rhombohedral Pb4MgSe2Te3 in R3m; PET-OMat-S (machine-learned potential); volume 41.7 Å³ per atom
tetragonal lutetium orthotantalate in I-4m2; MACE-MPA-0 (machine-learned potential) (remark: doubtful: the cell is unstable against strain in DFT); elastic constant C44 31.12 GPa; Poisson's ratio (Hill average) 0.369; longitudinal speed of sound in a polycrystal 5.401 km/s; transverse speed of sound in a polycrystal 2.459 km/s; elastic Debye temperature 338.8 K
rhombohedral Cd2Li2PSb in R3m; r²SCAN; formation energy -0.50 eV per atom
triclinic Bi4MgO8 in P-1, -2% equibiaxial strain in (001); PET-OMAD-S+D3(BJ) (machine-learned potential); lowest optical phonon at the zone centre (negative if imaginary) 45.26 cm⁻¹
monoclinic Rh5IrSi4 in C2/m; GGA-PBEsol; volume 13.7 Å³ per atom
monoclinic ordered Ta0.5Nb0.5W in P2/m; GGA-PBEsol (remark: without LO-TO splitting); highest zone-center phonon 248 cm⁻¹
hexagonal MoMgN2 in P6_3/mmc, +1.6% equibiaxial strain in (11-20); GGA-PBEsol; volume 9.8 Å³ per atom; vs experiment: unstrained MoMgN2 (P63/mmc): volume = 9.68 Å³/atom (298 K, diffraction)
orthorhombic ordered Nb3Mo0.5W1.5 in Amm2; r²SCAN; volume 17.0 Å³ per atom